DFT results

rhombohedral Ge3Si (R-3m, #166), +1.5% biaxial strain in (0001), no Poisson relaxation
functional: HSEsol
calculated smallest direct gap: 0.648 eV

gamma-gallium monoselenide, ε_biax = -0.75% in the (0001) plane
functional: MACE-MPA-0+D3(BJ) (machine-learned potential)
remark: without LO-TO splitting
top optical phonon: 296 cm⁻¹
observed: unstrained GaSe (γ, R3m): highest zone-centre phonon = 307.4 cm⁻¹ (single crystal, 298 K, A1 mode, Raman scattering)

LaN3O6 (R3m), -1.2% biaxial strain in the (0001) plane
functional: PBEsol
remark: doubtful
mean electron mass: 3.50 electron masses

trigonal Sc2TaNbN4 (P3m1, #156)
functional: LDA
density of states within about 0.4 eV of the Fermi level: 0.125 states/eV per atom

PbGe3S4 (Pm)
functional: r2SCAN+rVV10
volume: 22 Å³ per atom

InGa2PBi2 (I-4m2), -1% uniaxial strain along [100]
functional: SevenNet-0 (machine-learned potential)
energy relative to the unstrained cell: 0.103 meV/atom
uniaxial stress, positive in tension: -0.108 GPa

orthorhombic lead zirconate titanate 50/50 (Pb2ZrTiO6) (Imm2, #44)
functional: HSE06
calculated band gap: 3.8 eV

rock-salt yttrium monobismuthide (Fm-3m, #225)
functional: optB86b-vdW
volume: 31 Å³ per atom

hexagonal PtNi2Cu (P-6m2, #187)
functional: PET-OMat-S (machine-learned potential)
bulk modulus: 193 GPa

trigonal InGa2BN4 (P3m1, #156), at p = 12 GPa
functional: PBEsol
calculated band gap: 1.1 eV

rhombohedral CeZr (R-3m, #166), ε_biax = +0.5% in the (0001) plane
functional: PBEsol
calculated band gap: 0.0 eV

cubic PbTiO3 (Pm-3m), started as Pm-3m
functional: HSE06
calculated band gap: 2.7 eV

trigonal LiAu2 (P-3m1, #164), ε_biax = +2.4% in the (0001) plane
functional: PBEsol
remark: without LO-TO splitting
top optical phonon: 402 cm⁻¹

orthorhombic GaB3N3As (Pmm2, #25)
functional: PBE0@PBE
calculated band gap: 2.1 eV

hexagonal Li8CoO6 (P6_3cm, #185)
functional: PBE
lattice constant a: 5.527 Å
lattice constant c: 10.87 Å
density: 2.431 g/cm³
mean distance to the nearest neighbour: 1.914 Å

BiAlSe3 (R-3c)
functional: PET-MAD-S 1.6 (machine-learned potential)
energy of formation: -0.5 eV per atom

tetragonal Hf5C2N3 (I4/mmm, #139)
functional: PET-OMat-S (machine-learned potential)
lowest optical phonon at the zone centre (negative if imaginary): 87.14 cm⁻¹

hcp Al (P63/mmc)
functional: PBEsol
volume: 16 Å³ per atom
observed: Al (Fm-3m): volume = 16.60 Å³/atom (diffraction)

trigonal LaBiAl2O6 (P-3m1, #164)
functional: revPBE
hole mass (harmonic mean over directions): 1.905 m_e

monoclinic Cd6S3Se2Te (Cm, #8)
functional: PBEsol
mean electron mass: 0.07 electron masses

monoclinic C5Ge3Si2 (Cm, #8)
functional: GFN1-xTB (tight binding)
lowest optical phonon at the zone centre (negative if imaginary): 140.3 cm⁻¹

monoclinic Ga4Al2P5As (Cm, #8), +2% biaxial strain in (001), no Poisson relaxation
functional: RPBE
hole mass (harmonic mean over directions): 0.245 m_e
energy relative to the unstrained cell: 8.885 meV/atom
mean in-plane stress, positive in tension: 3.145 GPa

RbMgScN2 (P-4m2)
functional: MACE-MPA-0 (machine-learned potential)
lowest optical phonon at the zone centre (negative if imaginary): 20.06 cm⁻¹

orthorhombic HfTiB2 (Pmc2_1, #26), ε_biax = -1.5% in the (001) plane
functional: PBE
volume: 12 Å³ per atom

tetragonal PbCuS2 (P4/mmm, #123)
functional: PBE
volume: 21 Å³ per atom

tetragonal Sr3ZrTi2O9 (P4/mmm, #123)
functional: PBEsol0
calculated band gap: 4.0 eV

hexagonal TaW3C2 (P6_3/mmc, #194), at p = 8 GPa
functional: PBEsol
density of states within about 0.4 eV of the Fermi level: 0.657 states/eV per atom

tetragonal CeLaCo2Si2 (P4mm, #99), ε_biax = +0.5% in the (001) plane
functional: PBE
net moment: 0.2 μB per atom

cubic CsRbAgAsCl6 (F-43m, #216)
functional: TPSS
hole mass (harmonic mean over directions): 0.419 m_e

La2Ti2O7 (Fd-3m), on the lattice of La2Zr2O7
functional: PBEsol
remark: doubtful
hole mass (harmonic mean over directions): 0.669 m_e

tetragonal RuCo2Ni2Si10 (I4mm, #107)
functional: PET-MAD-S 1.6 (machine-learned potential)
volume: 13 Å³ per atom

rutile GeO2 (P42/mnm)
functional: r2SCAN+D3(BJ)-ATM
bulk modulus: 256 GPa
observed: bulk modulus = 247 GPa (powder, diamond-anvil X-ray diffraction)